PBEsol run on BrF₂Na in P6₃/mmc, hexagonal finished: atomic volume = 18.2 Å³ per atom
HSE06 run on GaPt₄Si in P4/mmm, tetragonal finished: atomic volume = 15.7 Å³ per atom
PET-OMat-S (machine-learned potential) run on SrRuO3 in I4/mcm finished: atomic volume = 12.4 Å³ per atom [observed: SrRuO3 (Pnma): volume = 12.08 Å³/atom (diffraction)]
r2SCAN run on AsBaPt₂ in I4̄2d, tetragonal, ε_[110] = -3%, uniaxial (remark: without LO-TO splitting) finished: highest optical phonon frequency at Γ = 316 cm^-1
rSCAN run on SiWZr in Ima2, orthorhombic finished: formation enthalpy = -0.42 eV per atom
HSE06 run on CsRbSnBrCl3I2 in C2 finished: mean interatomic distance between cesium and its 12 nearest neighbouring atoms = 3.970 Å, mean interatomic distance between rubidium and its 12 nearest neighbouring atoms = 3.969 Å
HSE06 run on ordered Mg₀.₅Zn₀.₅La in P4/mmm, tetragonal finished: elastic Debye temperature θ_D = 223.5 K
LDA run on Na2SnGeCl6 in R3, -1.5% uniaxial strain along [1-100], other dimensions held finished: E_strain = 0.498 meV/atom, uniaxial tensile stress (negative in compression) = -0.430 GPa